Computed values

With r2SCAN, we obtain for hexagonal KPd₂ (No. 194) a volume of 20.2 Å³/atom.

Calculations on tetragonal SiTe₄O₄F₂₀ (110) (No. 82) with r2SCAN+rVV10 yield a surface formation energy of 0.06 J m⁻².

Calculations on Cd(OH)2 (P-3m1) with r2SCAN+D4 yield a volume of 9.8 Å³/atom. In the lab, Cd(OH)2 (Cm) shows a volume of 9.85 Å³/atom (diffraction).

Calculations on tetragonal Er₂NiRhSb₂ (No. 115) with r2SCAN+rVV10 (remark: 4f moments left out) yield a net magnetization of 0.00 Bohr magnetons per atom.

Calculations on L21 Fe₂TiAl with r2SCAN yield a site magnetic moment (max.) of 0.79 μ_B, a magnetization of 0.23 T, a magnitude of the spin polarisation P at the Fermi energy of 93 % and an E(lowest non-FM order) − E(FM) of 26 meV per magnetic atom. Experimentally, Fe2TiAl (phase not stated) has a saturation moment per atom of 0.0275 μB (4.2 K).

With rev-vdW-DF2, we obtain for Cs3Li2CuSeS2 (Pmma) a net magnetization of 0.00 Bohr magnetons per atom.

Calculations on tetragonal Cd₇S₆Cl₂ (No. 115) with r2SCAN+rVV10 yield a modulus of rigidity (G) of 11 GPa and a modulus of elasticity of 30 GPa.

With r2SCAN+rVV10, we obtain for the neutral point defect Vac_Cd in tetragonal ordered Hg₀.₄₅Cd₀.₅₅Te₀.₂S₀.₈ (No. 81) a ΔM_tot per vacancy of 0.00 μ_B.

Calculations on rhombohedral V₁₁S₂₁ (No. 148) with HSE06 yield a calculated band gap E_g of 0.53 eV.

Calculations on tetragonal YNbO₄ (No. 141) with r2SCAN yield a volume of 14.6 Å³/atom. Experimentally, YNbO4 (C2/c) has a volume of 12.36 Å³/atom (diffraction).

Calculations on hexagonal Ru₂B (0001) (No. 194) (slab: large) with r2SCAN yield a r2SCAN-calculated nitrogen adsorption energy ΔE_N of -0.84 eV, a r2SCAN-calculated oxygen adsorption energy ΔE_O of -0.30 eV and a r²SCAN adsorption energy difference ΔE_N* − ΔE_O* of -0.54 eV.

With r2SCAN, we obtain for Ti4Al3Si (P4/mmm) a volume of 15.6 Å³/atom.

With r2SCAN+rVV10, we obtain for Mo6Tc3Tl (P4/nmm) a volume of 16.2 Å³/atom.

With HSEsol, we obtain for Li8Sn11SBr32 (C2/m) a volume of 31.3 Å³/atom.

With HSE06, we obtain for trigonal Ba₆P₂S₃ (No. 164) a calculated direct gap E_g^dir of 2.01 eV.

Calculations on tetragonal Na₂La₂Mn₂AlO₁₀ (No. 139) with r2SCAN yield an E_form of -2.58 eV/atom.

With r2SCAN, we obtain for cubic Sc₂PdAu (No. 225) a B_0 of 120 GPa.

With r2SCAN+rVV10, we obtain for wurtzite-stannite Li₂CdGeS₄ a volume of 21.0 Å³/atom. Experiment gives it a volume of 21.10 Å³/atom (296 K, diffraction).

With r2SCAN, we obtain for rhombohedral RbNbO₃ (No. 160) a net magnetization of 0.00 Bohr magnetons per atom.

Calculations on tetragonal HfNi₆Pd₄ZnAl₈ (No. 82) with r2SCAN yield a B_0 of 170 GPa.

Calculations on orthorhombic Ba₃Pd₂Te (No. 59) with r2SCAN+rVV10 yield a B_0 of 29 GPa.

With PBEsol, we obtain for Y2AlSi (P21/m) a ρ of 4.24 g/cm3, an energy above the convex hull of competing phases of 1 meV atom⁻¹ and a total density of states (TDOS) at E_F of 0.73 per eV per atom.

With HSE06, we obtain for Li2NiGe (F-43m) a calculated band gap E_g of 0.00 eV.

With r2SCAN, we obtain for Ca2ZnAl2GeSi2 (P3m1) an E_form of -0.44 eV/atom.